Task: estimate the HSE06 result for Hg3Cd3SeTe5 (Pmm2).
Answer: calculated lowest direct bandgap 0.604 eV

Q: What does HSE06 give for Ga2AlAs3 (Cmc21)?
A: The calculated lowest direct bandgap is 1.789 eV.

Q: What does HSE06 give for CdSb2 (I4_122)?
A: The calculated lowest direct bandgap is 0.685 eV.

Q: What does HSE12 give for CH2N4 (P1)?
A: The calculated lowest direct bandgap is 7.258 eV.

Task: estimate the PBEsol result for AlAgTe2 (P-4m2).
Answer: calculated lowest direct bandgap 0.565 eV
Experimentally, AlAgTe2 (I-42d) has a band gap of 2.27 eV (300 K, room-temperature measurement quoted from Tell et al.).

Task: estimate the GW (G₀W₀@HSE06) result for InGa2Al2As5 (Cm).
Answer: calculated lowest direct bandgap 1.935 eV

Task: estimate the HSE06 result for Sr2CaS3 (P-3m1).
Answer: calculated lowest direct bandgap 4.077 eV

Task: estimate the B3PW91 result for AlIrHfCa (F-43m).
Answer: calculated lowest direct bandgap 2.646 eV and median optical transition energy 3.756 eV

Task: estimate the rVV10 result for CdSr2I6 (C2/m).
Answer: calculated lowest direct bandgap 1.861 eV

Q: What does r2SCAN+D3(BJ) give for HfSe2I2 (C2/m)?
A: The calculated lowest direct bandgap is 1.580 eV.

Task: estimate the HSE06 result for Hf3Pt2SSe9 (P3m1).
Answer: calculated lowest direct bandgap 1.647 eV

Task: estimate the r2SCAN0 result for AlInSTe (Pm) (-0.5% (001) biaxial strain).
Answer: calculated lowest direct bandgap 2.797 eV

Q: What does PBEsol give for Cd3ZnSSe2Te (Cm) (+1% uniaxial deformation along [010])?
A: The calculated lowest direct bandgap is 0.461 eV.

Q: What does B3PW91 give for Ca2SnS3 (P-3m1)?
A: The calculated lowest direct bandgap is 2.781 eV.

Q: What does QSGW give for AlN (F-43m) (-0.75% uniaxial deformation along [111])?
A: The calculated lowest direct bandgap is 6.823 eV.
As measured, AlN (F-43m) has a smallest direct gap of 5.93 eV (film, spectroscopic ellipsometry).

Task: estimate the DD-r2SCANH result for Zr2HfS6 (R-3).
Answer: calculated lowest direct bandgap 2.489 eV

Q: What does HSE06 give for LuLiTe2 (P3m1)?
A: The calculated lowest direct bandgap is 3.134 eV and the hole conductivity effective mass (directional harmonic mean) is 0.325 m_0.

Q: What does HISS give for Rb5AuO2Te (P4/mmm)?
A: The calculated lowest direct bandgap is 2.830 eV, the Hill-averaged shear modulus GH is 10.29 GPa, the modulus of elasticity (Hill average) is 26.80 GPa, the C11 is 40.33 GPa, the C12 is 9.00 GPa and the C13 is 14.64 GPa.

Q: What does RS-DDH give for ilmenite-type ZnGeO3 (R-3) (+1.5% biaxial strain in the (11-20) plane)?
A: The calculated lowest direct bandgap is 5.082 eV.

Q: What does HISS give for Mg2Pb5S4Se3 (R3m)?
A: The calculated lowest direct bandgap is 1.307 eV and the hole conductivity effective mass (directional harmonic mean) is 0.207 m_0.

Task: estimate the MN12-SX result for GaBP2 (P-4m2) (+0.5% uniaxial strain along [001]).
Answer: calculated lowest direct bandgap 1.498 eV

Q: What does DD-r2SCANH give for ordered Hf0.5Ti0.5O2 (P2/c)?
A: The calculated lowest direct bandgap is 5.226 eV.

Q: What does HSE06 give for Mg2SiO4 (I-42d)?
A: The calculated lowest direct bandgap is 6.365 eV.
Experiment gives Mg2SiO4 (forsterite, Pnma) a band gap of 7.8 eV.

Q: What does HSE06 give for CdBeZn2S4 (P3m1)?
A: The calculated lowest direct bandgap is 2.935 eV.

Q: What does MS2 give for Ga2AgLiTe4 (I-4)?
A: The calculated lowest direct bandgap is 1.347 eV.

Task: estimate the HSE06 result for YHOSe (P2_1/m).
Answer: calculated lowest direct bandgap 3.782 eV

Task: estimate the HSE03 result for Al2BAs3 (Imm2).
Answer: calculated lowest direct bandgap 1.593 eV

Task: estimate the r2SCANh result for CaGe3S4 (Pm) (-2.4% biaxial strain in the (010) plane).
Answer: calculated lowest direct bandgap 0.948 eV

Q: What does BEEF-vdW give for hexagonal perovskite Ta4Ba5O15 (+1.6% uniaxial deformation along [1-100])?
A: The calculated lowest direct bandgap is 3.323 eV.

Task: estimate the WC result for BAl2N3 (Cc).
Answer: calculated lowest direct bandgap 3.166 eV

Task: estimate the HSE06 result for Co3KCs2Se6 (C2/m) (+1.2% (100) biaxial strain).
Answer: calculated lowest direct bandgap 1.731 eV, strain energy 1.865 meV/atom and avg. in-plane stress (+ = tension) 1.069 GPa

Task: estimate the DD-r2SCANH result for AlGa2P3 (I-4m2) (+3% biaxial strain parallel to (001), zero out-of-plane strain).
Answer: calculated lowest direct bandgap 2.337 eV